- Lu$_{2}$H$_{2}$TeSe (P3m1), start: r²SCAN: G0W0 from r2SCAN smallest vertical quasi-particle gap at the G₀W₀ level with an r²SCAN reference 2.60 eV, G₀W₀/r²SCAN gap difference E$_{g}$(direct) − E$_{g}$(fundamental) 0.00 eV
- dysprosium tungsten oxide (Dy$_{2}$W$_{3}$O$_{12}$) (C2/c): G0W0 from r2SCAN (remark: 4f levels left out) smallest vertical quasi-particle gap at the G₀W₀ level with an r²SCAN reference 5.96 eV, G₀W₀/r²SCAN gap difference E$_{g}$(direct) − E$_{g}$(fundamental) 0.05 eV
- LuSiH$_{4}$Cl$_{3}$ (R$\bar{3}$): G0W0 from r2SCAN smallest vertical quasi-particle gap at the G₀W₀ level with an r²SCAN reference 8.51 eV, G₀W₀/r²SCAN gap difference E$_{g}$(direct) − E$_{g}$(fundamental) 0.14 eV
- lithium phosphide (Li$_{3}$P) (Fm$\bar{3}$m), start: r²SCAN: G0W0 from r2SCAN smallest vertical quasi-particle gap at the G₀W₀ level with an r²SCAN reference 4.62 eV, G₀W₀/r²SCAN gap difference E$_{g}$(direct) − E$_{g}$(fundamental) 1.91 eV
- otavite (CdCO$_{3}$): G0W0 from r2SCAN smallest vertical quasi-particle gap at the G₀W₀ level with an r²SCAN reference 6.56 eV, G₀W₀/r²SCAN gap difference E$_{g}$(direct) − E$_{g}$(fundamental) 0.91 eV
- BaSr2Cl6 (Immm), start: r²SCAN: G0W0 from r2SCAN smallest vertical quasi-particle gap at the G₀W₀ level with an r²SCAN reference 8.29 eV, G₀W₀/r²SCAN gap difference E$_{g}$(direct) − E$_{g}$(fundamental) 0.15 eV
- rubidium tin arsenide (Rb$_{2}$SnAs$_{2}$) (Ibam): G0W0 from r2SCAN smallest vertical quasi-particle gap at the G₀W₀ level with an r²SCAN reference 2.20 eV, G₀W₀/r²SCAN gap difference E$_{g}$(direct) − E$_{g}$(fundamental) 0.26 eV
- potassium nickel sulfide (K$_{2}$Ni$_{3}$S$_{4}$) (Fddd), start: r²SCAN: G0W0 from r2SCAN smallest vertical quasi-particle gap at the G₀W₀ level with an r²SCAN reference 1.63 eV, G₀W₀/r²SCAN gap difference E$_{g}$(direct) − E$_{g}$(fundamental) 0.11 eV
- lithium titanium oxide (Li$_{4}$TiO$_{4}$) (Cmcm): G0W0 from r2SCAN smallest vertical quasi-particle gap at the G₀W₀ level with an r²SCAN reference 7.86 eV, G₀W₀/r²SCAN gap difference E$_{g}$(direct) − E$_{g}$(fundamental) 0.00 eV
- lithium niobium oxide (Li$_{3}$NbO$_{4}$) (I$\bar{4}$2m), start: r²SCAN: G0W0 from r2SCAN smallest vertical quasi-particle gap at the G₀W₀ level with an r²SCAN reference 8.23 eV, G₀W₀/r²SCAN gap difference E$_{g}$(direct) − E$_{g}$(fundamental) 0.22 eV
- monoclinic KYGeS4 (P21, #4): G0W0 from r2SCAN smallest vertical quasi-particle gap at the G₀W₀ level with an r²SCAN reference 4.28 eV, G₀W₀/r²SCAN gap difference E$_{g}$(direct) − E$_{g}$(fundamental) 0.10 eV; vs expt.: band gap = 3.15 eV
- barium gallium tin selenide (BaGa$_{2}$SnSe$_{6}$) (P1): G0W0 from r2SCAN smallest vertical quasi-particle gap at the G₀W₀ level with an r²SCAN reference 2.88 eV, G₀W₀/r²SCAN gap difference E$_{g}$(direct) − E$_{g}$(fundamental) 0.00 eV; vs expt.: BaGa2SnSe6 (trigonal, R3): band gap = 1.95 eV
- cesium barium fluoride (CsBaF$_{3}$) (Cmcm): G0W0 from r2SCAN smallest vertical quasi-particle gap at the G₀W₀ level with an r²SCAN reference 9.70 eV, G₀W₀/r²SCAN gap difference E$_{g}$(direct) − E$_{g}$(fundamental) 0.03 eV
- KHSO4 (P212121): G0W0 from r2SCAN smallest vertical quasi-particle gap at the G₀W₀ level with an r²SCAN reference 9.48 eV, G₀W₀/r²SCAN gap difference E$_{g}$(direct) − E$_{g}$(fundamental) 0.00 eV
- NaBeP (P4/nmm), start: r²SCAN: G0W0 from r2SCAN smallest vertical quasi-particle gap at the G₀W₀ level with an r²SCAN reference 2.79 eV, G₀W₀/r²SCAN gap difference E$_{g}$(direct) − E$_{g}$(fundamental) 0.07 eV
- LaTaO4 (Cmc21), start: r²SCAN: G0W0 from r2SCAN smallest vertical quasi-particle gap at the G₀W₀ level with an r²SCAN reference 5.58 eV, G₀W₀/r²SCAN gap difference E$_{g}$(direct) − E$_{g}$(fundamental) 0.22 eV
- AcAsOSe2 (P21/m): G0W0 from r2SCAN smallest vertical quasi-particle gap at the G₀W₀ level with an r²SCAN reference 0.73 eV, G₀W₀/r²SCAN gap difference E$_{g}$(direct) − E$_{g}$(fundamental) 0.02 eV
- lithium indium selenide (LiInSe$_{2}$) (R$\bar{3}$m): G0W0 from r2SCAN smallest vertical quasi-particle gap at the G₀W₀ level with an r²SCAN reference 2.24 eV, G₀W₀/r²SCAN gap difference E$_{g}$(direct) − E$_{g}$(fundamental) 0.27 eV; vs expt.: LiInSe2 (Pna21): band gap = 2.86 eV
- yttrium silver oxide (YAgO$_{2}$) (R$\bar{3}$m): G0W0 from r2SCAN smallest vertical quasi-particle gap at the G₀W₀ level with an r²SCAN reference 4.64 eV, G₀W₀/r²SCAN gap difference E$_{g}$(direct) − E$_{g}$(fundamental) 0.35 eV
- BaB$_{2}$S$_{4}$ (Cc), start: r²SCAN: G0W0 from r2SCAN smallest vertical quasi-particle gap at the G₀W₀ level with an r²SCAN reference 4.48 eV, G₀W₀/r²SCAN gap difference E$_{g}$(direct) − E$_{g}$(fundamental) 0.09 eV
- Th$_{4}$N$_{4}$Se$_{3}$ (Amm2): G0W0 from r2SCAN smallest vertical quasi-particle gap at the G₀W₀ level with an r²SCAN reference 2.42 eV, G₀W₀/r²SCAN gap difference E$_{g}$(direct) − E$_{g}$(fundamental) 0.26 eV
- Rb$_{2}$SiI$_{6}$ (Fm$\bar{3}$m), start: r²SCAN: G0W0 from r2SCAN smallest vertical quasi-particle gap at the G₀W₀ level with an r²SCAN reference 1.63 eV, G₀W₀/r²SCAN gap difference E$_{g}$(direct) − E$_{g}$(fundamental) 0.00 eV
- CaH(NH2) (Pnma): G0W0 from r2SCAN smallest vertical quasi-particle gap at the G₀W₀ level with an r²SCAN reference 6.46 eV, G₀W₀/r²SCAN gap difference E$_{g}$(direct) − E$_{g}$(fundamental) 0.13 eV
- zabuyelite (Li$_{2}$CO$_{3}$) (C2/c), start: r²SCAN: G0W0 from r2SCAN smallest vertical quasi-particle gap at the G₀W₀ level with an r²SCAN reference 9.62 eV, G₀W₀/r²SCAN gap difference E$_{g}$(direct) − E$_{g}$(fundamental) 0.13 eV; vs expt.: optical gap = 7.5 eV (roughly, between 7.1 and 7.6 eV by the onset's assumed shape, at 295 K, by reflection electron energy loss spectroscopy)
- Zn3HfTaN5 (P21), start: r²SCAN: G0W0 from r2SCAN smallest vertical quasi-particle gap at the G₀W₀ level with an r²SCAN reference 4.10 eV, G₀W₀/r²SCAN gap difference E$_{g}$(direct) − E$_{g}$(fundamental) 0.50 eV
- InBF$_{4}$ (I$\bar{4}$2m), start: r²SCAN: G0W0 from r2SCAN smallest vertical quasi-particle gap at the G₀W₀ level with an r²SCAN reference 7.79 eV, G₀W₀/r²SCAN gap difference E$_{g}$(direct) − E$_{g}$(fundamental) 0.11 eV
- cubic BAs (F-43m), start: r²SCAN: G0W0 from r2SCAN smallest vertical quasi-particle gap at the G₀W₀ level with an r²SCAN reference 4.29 eV, G₀W₀/r²SCAN gap difference E$_{g}$(direct) − E$_{g}$(fundamental) 2.23 eV; vs expt.: smallest direct gap = 4.12 eV (zinc blende, 300 K, spectroscopic ellipsometry)
- LaYGeI2 (R3m), start: r²SCAN: G0W0 from r2SCAN smallest vertical quasi-particle gap at the G₀W₀ level with an r²SCAN reference 1.07 eV, G₀W₀/r²SCAN gap difference E$_{g}$(direct) − E$_{g}$(fundamental) 0.20 eV
- Pb7Th3Si6O25 (P3), start: r²SCAN: G0W0 from r2SCAN smallest vertical quasi-particle gap at the G₀W₀ level with an r²SCAN reference 4.63 eV, G₀W₀/r²SCAN gap difference E$_{g}$(direct) − E$_{g}$(fundamental) 0.11 eV
- AgNO$_{2}$ (Imm2), start: r²SCAN: G0W0 from r2SCAN smallest vertical quasi-particle gap at the G₀W₀ level with an r²SCAN reference 4.07 eV, G₀W₀/r²SCAN gap difference E$_{g}$(direct) − E$_{g}$(fundamental) 0.51 eV
- ordered In$_{0.5}$Ga$_{0.5}$Se (R3m): G0W0 from r2SCAN smallest vertical quasi-particle gap at the G₀W₀ level with an r²SCAN reference 1.55 eV, G₀W₀/r²SCAN gap difference E$_{g}$(direct) − E$_{g}$(fundamental) 0.00 eV
- NOI (C2/m), start: r²SCAN: G0W0 from r2SCAN smallest vertical quasi-particle gap at the G₀W₀ level with an r²SCAN reference 1.95 eV, G₀W₀/r²SCAN gap difference E$_{g}$(direct) − E$_{g}$(fundamental) 0.09 eV